{"formula": "Al5As8Ga2In", "sg": "No. 8", "case": "Zn substituting for Al (site 1 of 5), substituted fraction x = 1/10", "xc": "r2SCAN+D3(BJ)-ATM", "calculated widest gap near the Fermi level [eV]": 1.443, "calculated gap between filled and empty levels [eV]": 0.000}
{"formula": "GeSb4S7", "sg": "P21/m", "case": "Ag substituting for Ge, 1 in 4", "xc": "HSE06", "calculated widest gap near the Fermi level [eV]": 1.577, "calculated gap between filled and empty levels [eV]": 0.000}
{"formula": "As2Ga4NP", "sg": "No. 115", "case": "neutral As-on-P antisite, 32-atom supercell", "xc": "evGW0@r2SCAN", "calculated widest gap near the Fermi level [eV]": 0.589, "calculated gap between filled and empty levels [eV]": 0.589}
{"formula": "MgO2Zn", "sg": "No. 26", "xc": "AM05", "calculated widest gap near the Fermi level [eV]": 2.190, "calculated gap between filled and empty levels [eV]": 2.190, "experimental value": "MgO2Zn (alloy, P63mc): band gap = 4.5 eV (film)"}
{"formula": "ISi2Te2", "sg": "No. 2", "case": "Ge substituting for Si (next to 1 Si and 3 Te), substituted fraction x = 1/12", "xc": "DD-r2SCANH", "calculated widest gap near the Fermi level [eV]": 2.036, "calculated gap between filled and empty levels [eV]": 2.036}
{"formula": "Cd3Hg4MgTe8", "sg": "No. 6", "case": "neutral Cd vacancy defect (site 3 of 3), 32-atom supercell", "xc": "PBEsol", "calculated widest gap near the Fermi level [eV]": 0.224, "calculated gap between filled and empty levels [eV]": 0.000}
{"formula": "Zn2MnPN4", "sg": "Fmm2", "case": "Al substituting for Zn, 1 in 8", "xc": "HSE06", "calculated widest gap near the Fermi level [eV]": 1.907, "calculated gap between filled and empty levels [eV]": 0.000}
{"formula": "Ag3Br6Rb", "sg": "No. 1", "xc": "LDA", "calculated widest gap near the Fermi level [eV]": 1.487, "calculated gap between filled and empty levels [eV]": 0.062}
{"formula": "SrBiNO5", "sg": "P1", "xc": "r2SCAN+D3(BJ)-ATM", "calculated widest gap near the Fermi level [eV]": 2.314, "calculated gap between filled and empty levels [eV]": 2.314}
{"formula": "CuK2NbS4", "sg": "No. 70", "case": "Pb substituting for Cu, substituted fraction x = 1/4", "xc": "r2SCAN+rVV10", "calculated widest gap near the Fermi level [eV]": 1.140, "calculated gap between filled and empty levels [eV]": 0.582}
{"formula": "F5H2K2OV", "sg": "No. 15", "case": "Pb substituting for vanadium, substituted fraction x = 1/4", "xc": "WC", "calculated widest gap near the Fermi level [eV]": 1.560, "calculated gap between filled and empty levels [eV]": 0.000}
{"formula": "AsGa3In3P5", "sg": "No. 6", "case": "Ge substituting for Ga (site 1 of 3), substituted fraction x = 1/6", "xc": "HSE06", "remark": "doubtful", "calculated widest gap near the Fermi level [eV]": 0.330}
{"formula": "As2GeTe4", "sg": "No. 166", "xc": "HSE06", "calculated widest gap near the Fermi level [eV]": 0.473, "calculated gap between filled and empty levels [eV]": 0.473}
{"formula": "AlCrGa2O6", "sg": "No. 146", "case": "neutral Ga vacancy defect (site 1 of 2), 40-atom supercell", "xc": "r2SCAN+rVV10", "calculated widest gap near the Fermi level [eV]": 1.298, "calculated gap between filled and empty levels [eV]": 0.427}
{"formula": "CuMnO4V", "sg": "No. 63", "case": "Hf substituting for vanadium, substituted fraction x = 1/4", "xc": "PBE0", "remark": "not the ground state", "calculated widest gap near the Fermi level [eV]": 1.556, "calculated gap between filled and empty levels [eV]": 1.001, "net spin moment of the cell [μB]": 19, "largest spin moment on one atom [μB]": 4.527}
{"formula": "Mg2GeO4", "sg": "Fd-3m", "case": "P substituting for Ge, 1 in 8", "xc": "HSE06", "calculated widest gap near the Fermi level [eV]": 4.982, "calculated gap between filled and empty levels [eV]": 0.000, "experimental value": "Mg2GeO4 (spinel, Fd-3m): optical gap = 5.1 eV (film, spectroscopic ellipsometry)"}